We ran DFT (PBE) on magnesium oxide (at 6 GPa) and found that its volume is 9.3 Å^3/atom. As measured, MgO (Fm-3m) at ambient pressure has a volume of 9.44 Å³/atom (diffraction).
We ran EAM (force field) on FeNi₃ (P2/m) and found that its volume is 10.5 Å^3/atom. In the lab, FeNi3 (Pm-3m) shows a volume of 11.14 Å³/atom (diffraction).
When chalcopyrite copper aluminum ditelluride is calculated with PET-OMAD-S (machine-learned potential), the volume is 27.0 Å^3/atom.
When Hf₃NbO₈ (I4̄2m) is calculated with DFT (PBE), the volume is 11.2 Å^3/atom.
When hexagonal BaZrSe3 (P63/mmc) is calculated with DFT (r2SCAN), the volume is 29.0 Å^3/atom.
When AlMo₂Ru (Fm3̄m) is calculated with DFT (PBEsol), the volume is 14.7 Å^3/atom.
When In₂NSb (P4̄m2) is calculated with DFT (r2SCAN), the volume is 24.0 Å^3/atom.
When MgAg2 (P63/mmc) is calculated with optB88-vdW, the volume is 20.0 Å^3/atom.